YRuBi (F-43m); MACE-MPA-0 (machine-learned potential); enthalpy of formation -0.24 eV/atom
AgBiO2 (C2/m), (010) face, thickness t = 7.1 Å; GGA-PBEsol; E_vac − E_VBM 4.94 eV
ilmenite-type MgSnO3, (11-20) face, thickness t = 10.6 Å; LDA; calculated min. direct gap 1.315 eV
2H-MoTe2 (P6_3/mmc), isolated sheet, N = 3 layers; LDA; cleavage energy 0.24 J/m2
WMo2Re2S10 (Cm), isolated sheet, number of layers: 1; GGA-PBE (remark: doubtful: it includes the strain energy of another functional's geometry); enthalpy of formation -0.70 eV/atom
HfZrO4 (Pc), (010) face, thickness t = 5.0 Å; GGA-PBEsol; E_vac − E_VBM 7.26 eV
cubic Na3SbS4, (001) face, thickness t = 17.8 Å; LAK; conduction band minimum below the vacuum level 3.86 eV
Si5C3Sn2 (Cm); GGA-PBEsol; mean density of states in a window of roughly ±0.4 eV centred on EF 0.199 states/eV per atom
InAlO3 (R3c), Sn_Al, 1 of 8 replaced; GGA-PBE; calculated largest energy gap near the Fermi level 2.079 eV; calculated gap between the highest occupied and lowest unoccupied levels 0.000 eV
Hf8N5 (P-4m2), neutral N vacancy (site 1 of 4), 26-atom cell, N-rich; PET-MAD-S 1.6 (machine-learned potential); energy of formation 3.99 eV
Ir2Zn11 (I-43m), V_Ir (q = 0), 26-atom host supercell; GGA-PBE; mean density of states in a window of roughly ±0.4 eV centred on EF 0.254 states/eV per atom
hexagonal Ta5Si3, N_i (q = 0), 32-atom host supercell; GGA-PBEsol; mean density of states in a window of roughly ±0.4 eV centred on EF 0.484 states/eV per atom
half-Heusler TaRuSb, Ir_Ru, 1 of 8 replaced; GGA-PBE (remark: doubtful); energy of substitution 0.30 eV
Ga2Al3As4Sb (R3m), (11-20) face, thickness t = 4.1 Å; GGA-PBEsol; conduction band minimum below the vacuum level 3.77 eV
NbMoSn2S5Se3 (Cm); rev-vdW-DF2; enthalpy of formation -0.58 eV/atom
GaAlN2, (11-20) film, about 8 Å thick, with Sc for the outermost Ga; GGA-PBEsol; calculated band-gap energy 2.32 eV
InGa2AlP4 (P-4m2), N_P (next to 2 Al and 2 Ga), 1 of 16 replaced; GGA-PBE; calculated largest energy gap near the Fermi level 0.690 eV; calculated gap between the highest occupied and lowest unoccupied levels 0.690 eV
CrN (I4/mmm); LDA; a 2.844 Å; unit-cell edge length c 4.010 Å
AgCrS2 (R3m), (11-20) face, thickness t = 6.9 Å; GGA-PBEsol (remark: doubtful: the gap is so narrow that the bands may be crossed or inverted); calculated band-gap energy 0.09 eV
SrPbZrRuO6 (I-4); revTPSS (remark: doubtful: it includes the strain energy of another functional's geometry); mixing energy relative to Sr2ZrRuO6 and Pb2ZrRuO6 in the I4/m structure -1.934 meV atom⁻¹
Sn2Si3Ge5 (I-4m2), V_Sn (q = 0), vs. pure elements, 30 atoms/cell; GGA-PBE; energy of formation 2.00 eV
Zr4CrN5 (Immm), (010) face, thickness t = 4.5 Å; GGA-PBEsol (remark: doubtful); spin polarisation in the vicinity of the Fermi level -10.87 %
ScNbC2 (R-3m), O_i (q = 0), vs. pure elements, 28 atoms/cell; WC (remark: doubtful: it includes the strain energy of another functional's geometry); energy of formation 0.35 eV
Ga4Al2PN5 (C2); PET-OMAD-S+D3(BJ) (machine-learned potential); enthalpy of formation -0.72 eV/atom
La2Y3LuO9 (Cm), La_Y (q = 0) (site 1 of 3), vs. pure elements, 30 atoms/cell; GGA-PBEsol (remark: doubtful: it includes the strain energy of another functional's geometry); energy of formation 0.34 eV
zinc-blende InP (F-43m), (110) face, thickness t = 8.4 Å; HSEsol; E_vac − E_VBM 5.70 eV [observed: ionisation energy 5.69 eV (zincblende, (110) face, 300 K, photoemission)]
Ga2CO (P3m1), (11-20) face, thickness t = 10.0 Å; BLYP (remark: doubtful: it includes the strain energy of another functional's geometry); γ_surf 0.94 J/m2
ScNbSe2Te2 (Pmn2_1), isolated sheet, number of layers: 1; PBE+D3(BJ); avg. NN distance rNN 2.684 Å; height difference Δz between the highest and lowest atoms 3.808 Å; a 3.615 Å; unit-cell edge length b 6.467 Å
monoclinic ZnWO4; GGA-PBE; a 4.738 Å; unit-cell edge length b 5.819 Å; unit-cell edge length c 4.978 Å; density 7.579 g/cm³; avg. NN distance rNN 1.893 Å; β (conventional cell) 90.88 degrees [observed: a = 4.698, b = 5.722, c = 4.928 Å (powder XRD, on the paper's own axes), density 7.872 g/cm³ (sanmartinite (wolframite type), 298 K, X-ray density, X-ray diffraction)]
CsRb3 (Fm-3m), (110) surface, 4.0 Å film; GGA-PBEsol (remark: doubtful: the k-mesh, or the interpolation on it, may be too coarse); mean density of states in a window of roughly ±0.2 eV centred on EF 0.890 states/eV per atom
MgSc2Se4 (I4_1/amd), Bi_Mg, 1 of 4 replaced; LDA; energy of substitution 3.13 eV
NbVC2 (R-3m); r²SCAN; mean density of states in a window of roughly ±0.4 eV centred on EF 0.422 states/eV per atom